## SiO2, (0001) slab, about 7 Å thick, with Se for the outermost O
GGA-PBE results
ionisation energy: 6.4 eV

## MoSe2, two-dimensional crystal
r²SCAN results
ionisation energy: 5.5 eV

## 3R-WS2 in R3m, sheet, 3 layers
rev-vdW-DF2 results
remark: doubtful
ionisation energy: 5.3 eV
expt.: WS2 (R3m): ionisation energy 5.74 eV (film, 1 layer)

## BiSbTe3 in R3m, sheet, 1 layer
RPBE+D3 results
ionisation energy: 4.8 eV

## (11-20)-oriented wurtzite GaAs surface in P6_3mc, 4.0 Å film
GGA-PBEsol results
ionisation energy: 5.5 eV
expt.: GaAs (phase not stated): ionisation energy 5.47 eV (photothreshold)

## Ga3PAsSb in P3m1, (11-20) surface, 6.1 Å film
GGA-PBEsol results
ionisation energy: 5.0 eV

## (11-20)-oriented ordered CdS0.5Se0.5 surface in P3m1, 8.4 Å film
MS2 results
ionisation energy: 6.1 eV

## (11-20)-oriented AgInGe2O6 surface in R-3, 7.8 Å film
GGA-PBEsol results
ionisation energy: 6.4 eV

## (010)-oriented PdSeS surface in P2_1/c, 11.4 Å film
HSE results
ionisation energy: 5.1 eV

## (11-20)-oriented AlN surface, 6.3 Å film
PBE+D3 results
ionisation energy: 5.8 eV
expt.: AlN (P63mc): ionisation energy 9.5 eV (air-exposed epitaxial film, unchanged after sputter and anneal, synchrotron ARUPS)

## (010)-oriented GaAl2As3 surface in Imm2, 18.3 Å film
GGA-PBE results
ionisation energy: 5.1 eV

## (100)-oriented PbSnSTe surface in Pmmn, 4.4 Å film
GGA-PBE results
ionisation energy: 4.1 eV

## (0001)-oriented Li2AgP surface in P6_3/mmc, 7.7 Å film
r²SCAN results
ionisation energy: 2.1 eV

## (11-20)-oriented Al2NP surface in R3m, 3.4 Å film
PW91 results
ionisation energy: 5.8 eV

## CsI, (110) slab, about 10 Å thick, with K for the outermost Cs
GGA-PBEsol results
ionisation energy: 5.2 eV

## AlCl3 in C2/m, two-dimensional crystal, 3 layers
PBE+D4 results
ionisation energy: 7.9 eV

## MoS2, two-dimensional crystal
GGA-PBE results
ionisation energy: 5.9 eV

## (11-20)-oriented wurtzite GaP surface, 5.7 Å film
PBE+D3(BJ) results
ionisation energy: 5.7 eV
expt.: GaP (F-43m): ionisation energy 5.86 eV

## CdZn3O4 in Cm, (010) surface, 5.0 Å film
GGA-PBE results
ionisation energy: 5.8 eV

## SnSSe in P6_3mc, two-dimensional crystal, 2 layers
PBE+D3(BJ) results
remark: doubtful
ionisation energy: 6.4 eV

## (100)-oriented LiSbF2Br2 surface in Pmn2_1, 5.9 Å film
GGA-PBEsol results
ionisation energy: 6.0 eV

## (11-20)-oriented ordered Cd0.5Zn0.5Te surface in P3m1, 8.8 Å film
PBE0@PBE results
ionisation energy: 6.2 eV

## GeTiO3 in R-3, two-dimensional crystal, 1 layer
rev-vdW-DF2 results
ionisation energy: 5.9 eV

## (100)-oriented TiSiO4 surface in Cmmm, 12.6 Å film
PBEsol+U results
ionisation energy: 7.7 eV